1. ZrPtAs2Cl2 [P2/m, #10]: r2SCAN+D3(BJ) cell length a 6.123 Å, b 3.913 Å, c-axis lattice parameter 6.254 Å, density ρ 6.434 g/cm3, average nearest-neighbour interatomic distance 2.480 Å, β (conventional cell) 119.1 degrees
2. ZnPbSeTe [P3m1, #156]: WC lowest optical-branch frequency at the BZ center (negative for an imaginary mode) 16.18 1/cm
3. H4MgZnO4 [C2/m, #12]: LDA+U compression modulus 76 GPa
4. Rb2CsScF6 [I4/m], +1.2% biaxial strain in the (110) plane: DFT (LDA) (remark: doubtful) harmonic mean of the directional hole effective masses 2.551 m_0
5. InGaSe2 [P6_3mc, #186], under biaxial strain of -1.5% in the (0001) plane, other dimensions fixed: rev-vdW-DF2 total energy per atom referenced to zero strain 3.990 meV atom⁻¹, average in-plane stress (tensile positive) -1.506 GPa
6. WSSe, 2D form, ε_biax = -1.5% in plane: DFT-PBEsol (remark: without LO-TO splitting) highest phonon wavenumber at q = 0 (without LO–TO splitting) 424 1/cm
7. SiO2 [C2], -3% uniaxial strain along [010]: MACE-MPA-0+D3(BJ) (machine-learned potential) volume per atom 17.0 Å^3/atom [measured: unstrained SiO2 (P3221): volume = 12.55 Å³/atom (diffraction)]
8. SnBi [Cmce, #64]: WC N(E) within ~0.2 eV of EF 0.557 states/eV per atom
9. BaK2S2 [P-3m1, #164], uniaxially strained by +1% along [11-20], zero transverse strain: DFT-PBEsol total energy per atom referenced to zero strain 0.245 meV atom⁻¹, uniaxial stress (+ tensile, − compressive) 0.485 GPa
10. Sc2GaAlN4 [R3m, #160]: PET-OMat-S (machine-learned potential) ΔHf -1.25 eV atom⁻¹
11. V9Tc4P [P6_3/mmc, #194]: DFT-PBE ΔHf -0.09 eV atom⁻¹
12. SrPbTiSnO6 [P4_2/mmc, #131]: MACE-MPA-0 (machine-learned potential) transverse sound velocity vt of the polycrystalline aggregate 3.510 km/s, Debye temperature (elastic) 492.8 K
13. Cs2Sn2Br3I3 [Pmmm, #47], biaxially strained by +1.5% in the (001) plane: DFT (LDA) (remark: doubtful: the gap is so narrow that the bands may be crossed or inverted) calculated minimum direct band gap 0.063 eV [measured: unstrained Cs2Sn2Br3I3 (alloy, Pm-3m): band gap = 1.56 eV (diffuse reflectance)]
14. simple cubic Bi [Pm-3m, #221], under 2 GPa pressure: PBE+SOC N(E) within ~0.2 eV of EF 0.586 states/eV per atom, average Fermi velocity 12.12 10⁵ m/s
15. Na2LiClBr2 [P3m1], -1% biaxial strain in the (0001) plane: DFT-PBE out-of-plane strain ε⊥ for the (0001) orientation 0.695 %
16. In6Ga2Te7S [Amm2, #38], uniaxial [100] strain of -2%: PET-OMat-S (machine-learned potential) volume per atom 31.5 Å^3/atom
17. Ta2Sb [P6_3/mmc, #194]: DFT-PBE calculated bandgap 0.00 eV
18. thortveitite-type Mn2V2O7, uniaxial [010] strain of -2.4%: vdW-DF volume per atom 13.1 Å^3/atom [measured: unstrained Mn2V2O7 (C2/m): volume = 12.85 Å³/atom (diffraction)]
19. SrRuO3 [Imma, #74]: revPBE calculated bandgap 0.00 eV [measured: SrRuO3 (phase not stated): band gap = 0 eV (metallic, no gap)]
20. V2MnSi [Fm-3m, #225]: DFT-PBEsol ΔHf -0.28 eV atom⁻¹
21. In [R-3m, #166]: DFT-PBEsol (remark: without LO-TO splitting) highest phonon wavenumber at q = 0 (without LO–TO splitting) 97 1/cm
22. MnFeI4, 2D form: DFT-PBEsol (remark: not the ground state) E_vac − EF 4.99 eV
23. LiCaAuAl [F-43m]: DFT-PBEsol ΔHf -0.41 eV atom⁻¹
24. Ba2CdSnH8 [P4mm, #99]: PBE+D3(BJ) cell length a 4.142 Å, c-axis lattice parameter 10.16 Å, density ρ 4.894 g/cm3, average nearest-neighbour interatomic distance 2.199 Å, minimum first-shell coordination distance d_min of Ba 2.549 Å, maximum first-shell bond length around barium 2.968 Å